monoclinic PtIrNi2Si4 (Pm, No. 6)
functional: SevenNet-0 (machine-learned potential)
bulk modulus B: 155 GPa

rhombohedral Ti5C2N3 (R-3m, No. 166)
functional: MACE-MPA-0 (machine-learned potential)
bulk modulus B: 279 GPa

Sr2HfPbO6 (Fm-3m)
functional: MACE-MPA-0+D3(BJ) (machine-learned potential)
bulk modulus B: 147 GPa

CsCl-type HfPt
functional: RPBE
bulk modulus B: 169 GPa

MgCu2-type SrAl2 (Fd-3m, No. 227)
functional: DFT-PBEsol
bulk modulus B: 52 GPa

Heusler TiCo2Sn (Fm-3m)
functional: PET-OMat-S (machine-learned potential)
bulk modulus B: 156 GPa

orthorhombic PbGe9 (Imm2, No. 44)
functional: GFN1-xTB (tight binding)
bulk modulus B: 65 GPa

rhombohedral LiAgO (R3m, No. 160)
functional: MACE-MPA-0 (machine-learned potential)
bulk modulus B: 63 GPa

cubic Ge3C5 (P-43m, No. 215)
functional: PET-OMAD-S (machine-learned potential)
bulk modulus B: 220 GPa

L12 NbCo3 (Pm-3m, No. 221)
functional: MACE-MPA-0 (machine-learned potential)
bulk modulus B: 235 GPa

monoclinic ordered Ga0.5Al0.5NO4 (C2, No. 5)
functional: SevenNet-0 (machine-learned potential)
bulk modulus B: 37 GPa

Mo2SeTe3 (P3m1)
functional: rVV10
bulk modulus B: 42 GPa

cubic K2SbNbO6 (Fm-3m, No. 225)
functional: DFT-PBEsol
bulk modulus B: 179 GPa

tetragonal ZrTaC2 (P4/mmm, No. 123)
functional: optB86b-vdW
bulk modulus B: 280 GPa

rhombohedral W4Ti (R-3m, No. 166)
functional: EAM (force field)
bulk modulus B: 239 GPa

wurtzite InN (P6_3mc, No. 186)
functional: MACE-MPA-0+D3(BJ) (machine-learned potential)
bulk modulus B: 120 GPa
experiment: bulk modulus = 139 GPa (wurtzite, X-ray)

Rh2O3(II)-type Ga2O3
functional: MACE-MPA-0 (machine-learned potential)
bulk modulus B: 201 GPa
experiment: Ga2O3 (C2/m): bulk modulus = 182.6 GPa (single crystal, resonant ultrasound spectroscopy)

hexagonal KSnP (P6_3mc, No. 186)
functional: PET-OMAD-S+D3(BJ) (machine-learned potential)
bulk modulus B: 34 GPa

monoclinic Y2HfTiO7 (Cm, No. 8)
functional: SevenNet-l3i5+D3(BJ) (machine-learned potential)
bulk modulus B: 112 GPa

orthorhombic ordered Sn0.75Si0.25C (Amm2, No. 38), Imm2 site ordering
functional: DFT-PBE
bulk modulus B: 140 GPa

Cd2SSe (P3m1)
functional: DFT-PBEsol
bulk modulus B: 57 GPa

rhombohedral InTe (R3m, No. 160)
functional: DFT (LDA)
bulk modulus B: 31 GPa
experiment: InTe (I4/mcm): bulk modulus = 28.7 GPa (high-pressure diffraction)

trigonal ordered Ga0.5Al0.5P (P3m1, No. 156), lattice fixed to that of GaAlAs2
functional: PET-MAD-S 1.6 (machine-learned potential)
bulk modulus B: 51 GPa

cubic ordered Ta0.5Nb0.5W (F-43m, No. 216)
functional: rev-vdW-DF2
bulk modulus B: 248 GPa

rhombohedral Mg2PBr (R3m, No. 160)
functional: PBE+D3
bulk modulus B: 30 GPa

2H-WTe2 (P63/mmc)
functional: optB88-vdW
bulk modulus B: 56 GPa

tetragonal ordered Hf0.4Zr0.6N (I4/mmm, No. 139)
functional: MACE-MPA-0 (machine-learned potential)
bulk modulus B: 262 GPa

4H-Ag, P63/mmc symmetry prior to optimization
functional: EAM (force field)
bulk modulus B: 104 GPa
experiment: Ag (fcc, Fm-3m): bulk modulus = 100.7 GPa

tetragonal ScAlAs2 (P4/mmm, No. 123)
functional: DFT-PBEsol
bulk modulus B: 87 GPa

diamond cubic Si (Fd-3m)
functional: SCAN
bulk modulus B: 97 GPa
experiment: bulk modulus = 98.8 GPa (diamond)

tetragonal TaMoO4 (I4_1md, No. 109)
functional: PET-OMat-S (machine-learned potential)
remark: doubtful: it relaxed to a cell whose proportions differ from the given one's by over 8%
bulk modulus B: 203 GPa

SnGe (F-43m)
functional: DFT-PBEsol
bulk modulus B: 52 GPa